LiYGa$_4$ (P$\bar{6}$m2)
functional: PBE
mean density of states in a window of roughly ±0.4 eV centred on E$_F$: 0.137 states/eV per atom

Se (P3121), As substituting for Se, 1 in 27
functional: revPBE+D3(BJ)
remark: doubtful: it includes the strain energy of another functional's geometry
substitution energy: 0.17 eV

cristobalite-like germanium diselenide (110) surface (I$\bar{4}$2d), 10.2 Å film
functional: r2SCAN
E$_{vac}$ − E$_{CBM}$: 4.67 eV

MgZn$_4$O$_5$ (R3m)
functional: optB88-vdW
theoretical largest E$_g$ near the Fermi energy: 1.173 eV
theoretical energy of the lowest unoccupied state relative to the highest occupied state: 1.173 eV
lab value: Mg0.2Zn0.8O (wurtzite, P63mc): band gap = 3.58 eV (film, 300 K, UV-Vis transmittance and reflectance)

MnPdTe$_2$ (P$\bar{3}$m1)
functional: PBEsol
remark: without LO-TO splitting
highest phonon wavenumber at q = 0 (without LO–TO splitting): 183 cm^-1

MgSiAs$_2$ (magnesium silicon arsenide) (R$\bar{3}$m), neutral Mg vacancy, 52-atom cell, from the pure elements
functional: vdW-DF-C09
remark: doubtful: it includes the strain energy of another functional's geometry
E$_f$: 1.62 eV

LaIn3 (R-3m)
functional: r2SCAN
theoretical band-gap energy: 0.00 eV
lab value: LaIn3 (AuCu3 type, Pm-3m): band gap = 0 eV (a metal, no gap)

GaAlP$_2$ (P$\bar{4}$m2)
functional: PET-OMat-S (machine-learned potential)
atomic volume: 20.9 Å3/atom

TiAl (titanium aluminide) (P$\bar{6}$m2), (11$\bar{2}$0)-oriented surface, 10.1 Å film
functional: BLYP
mean density of states in a window of roughly ±0.2 eV centred on E$_F$: 0.894 states/eV per atom

CdI2-type germanium diiodide (P$\bar{3}$m1), 2D sheet, 1 layer
functional: LDA
E$_{vac}$ − E$_{CBM}$: 3.84 eV

W4Te3Se5, sheet
functional: PET-OMAD-S+D3(BJ) (machine-learned potential)
remark: doubtful: the cell and its end members may not have kept one structure
E$_{mix}$ (reference: WTe$_2$ and WSe$_2$ sheets of the same type): 5.120 meV per atom

zinc-blende magnesium selenide (110) surface (F$\bar{4}$3m), 12.6 Å film
functional: HSE06@PBE
ionisation energy: 6.86 eV

ZnWO$_4$ (zinc tungstate) (P2/c), Cl-for-O substitution (2-fold site), 1 in 16
functional: PBEsol
theoretical largest E$_g$ near the Fermi energy: 2.615 eV
theoretical energy of the lowest unoccupied state relative to the highest occupied state: 0.259 eV

L12 Ag$_3$In
functional: PBE+D4
remark: doubtful
mean density of states in a window of roughly ±0.4 eV centred on E$_F$: 0.340 states/eV per atom

perovskite potassium magnesium fluoride (Pm$\bar{3}$m), neutral Mg vacancy, 40-atom cell
functional: PBEsol
average outward displacement of the defect's nearest neighbors: 0.084 Å
displacement d$_{max}$ of the most displaced host atom: 0.118 Å

NaNbO$_2$ (11$\bar{2}$0) surface (P6$_3$/mmc), 4.5 Å film
functional: revPBE
ionisation energy: 2.02 eV

Cs$_2$PtBr$_6$ (cesium hexabromoplatinate), (110) slab, about 8 Å thick (on the ordered crystal's own axes), with I for the outermost Br
functional: HSE06@PBE
theoretical band-gap energy: 1.81 eV

GeSSe (P3m1), 2D sheet, 1 layer
functional: LDA
remark: doubtful
E$_{vac}$ − E$_F$: 5.71 eV

wurtzite InN (P63mc), (10-10) surface, 12.4 Å film
functional: r2SCAN
E$_{vac}$ − E$_{CBM}$: 4.86 eV
lab value: InN (P63mc): electron affinity = 5.8 eV (approximate value)

BP (boron phosphide) (P6$_3$/mmc), 2D sheet, 1 layer
functional: rSCAN
ionisation energy: 5.33 eV

InAl3AsPSb2 (Pmm2), S substituting for As, 1 in 4
functional: r2SCAN
lattice parameter a: 4.256 Å
cell length b: 8.423 Å
lattice constant c: 5.929 Å
average nearest-neighbor distance at the 4-coordinate dopant site: 2.525 Å
volume change per atom: -0.327 %

YTh$_3$ (111) surface (Pm$\bar{3}$m), 5.7 Å film
functional: r2SCAN
remark: doubtful
mean density of states in a window of roughly ±0.2 eV centred on E$_F$: 1.454 states/eV per atom

Th$_2$O$_2$SeS (P4mm)
functional: LDA
theoretical band-gap energy: 0.84 eV

layered α-lithium aluminum oxide
functional: r²SCAN+D4
theoretical minimum direct band gap: 7.511 eV